Crystal; Space group; Case; Theory; Remark; Result; experiment
Cs2SrMg2S4; C2/m; (001) in-plane biaxial strain of -1.6%; DD-PBE0; -; computed Eg^dir 4.654 eV; -
ordered In0.25Ga0.5Al0.25P; I-4; -; DSH; -; computed Eg^dir 2.463 eV; -
Pb6Se5Te; C2/m; -; r²SCAN+SOC; doubtful: the gap is so narrow that the bands may be crossed or inverted; computed Eg^dir 0.122 eV; -
CaHe2HfF6; Fm-3m; -; HSE06; -; computed Eg^dir 10.12 eV; -
Na2CaGeCl6; R3; -2.25% biaxial strain in the (0001) plane, other dimensions held; HSE06; -; computed Eg^dir 5.130 eV; -
Cs2NaIrCl6; Fm-3m; uniaxial ε_[110] = +1.6%, ε⊥ = 0; HSE06; -; computed Eg^dir 3.062 eV; -
baria; P63/mmc; -; M08-HX; -; computed Eg^dir 4.973 eV; BaO (NaCl type, Fm-3m): smallest direct gap 3.98 eV (single crystal, 2 K, direct gap at X point)
SiC; P-6m2; -2% uniaxial strain along [0001]; evGW0@r²SCAN; -; computed Eg^dir 2.772 eV; unstrained SiC (3C, F-43m): smallest direct gap 5.8 eV (X5v-X1c critical point transition, assigned with band calculation, reflectivity)
gamma-tellurium(IV) oxide; P212121; strained +1.5% in shear between [010] and [001]; HISS; -; computed Eg^dir 5.098 eV; unstrained TeO2 (alpha-TeO2 (paratellurite), P41212): smallest direct gap 3.79 eV (powder, diffuse reflectance spectroscopy)
LaYO4; Cm; using the LuYO4 cell parameters; r²SCAN0; -; computed Eg^dir 6.845 eV; -
strontium scandate; Ama2; (010) in-plane biaxial strain of +0.5%; PBEsol; -; computed Eg^dir 3.697 eV; -
SrScF5; P-1; using the SrAuF5 cell parameters; GW (G0W0 from HSE06); -; computed Eg^dir 8.806 eV; -
ordered Mg0.25Zn0.75O; R3m; -; HSEsol; -; computed Eg^dir 2.710 eV; Mg0.25Zn0.75O (alloy, wurtzite, P63mc): band gap 3.8 eV (film, 300 K, optical absorption)
Tl2ZrCl4IBr; Cm; (001) in-plane biaxial strain of +1.5%; HSE06; -; computed Eg^dir 3.650 eV; -
Cd4Zn2SeS3Te2; C2; (001)-plane biaxial strain: -4.5%, cell clamped out of plane; HSE06; -; "computed Eg^dir 1.755 eV; strain energy 43.52 meV per atom; mean biaxial stress (tension positive) -6.330 GPa"; -
ordered Ga0.25Al0.75P0.5As0.5; Pmm2; -; HSE06; -; computed Eg^dir 2.122 eV; -
ordered In0.2Al0.8P; R3m; (0001) in-plane biaxial strain of -0.5%; r2SCAN; -; computed Eg^dir 2.527 eV; -
CdPbO3; R-3; using the CdSnO3 cell parameters; r2SCAN; -; computed Eg^dir 0.559 eV; -
Ba2AgO2F; R-3m; -; DD-RSH-CAM; -; computed Eg^dir 5.615 eV; -
SrSnF6; P312; +1.8% shear strain between [11-20] and [1-100]; r²SCANh; -; computed Eg^dir 7.709 eV; -
YScAl2O6; R-3; -; DD-RSH-CAM; -; computed Eg^dir 8.422 eV; -
lead monotelluride; P63/mmc; uniaxial [11-20] strain of +1.6%; GAM; -; computed Eg^dir 0.373 eV; unstrained PbTe (rocksalt, Fm-3m): smallest direct gap 0.32 eV (300 K, direct)
BaAl2B2O7; R32; -; PBEsol; -; computed Eg^dir 2.598 eV; optical gap 6.19 eV
Ca3PIBr2; P4/mmm; -; B1WC; -; computed Eg^dir 2.263 eV; -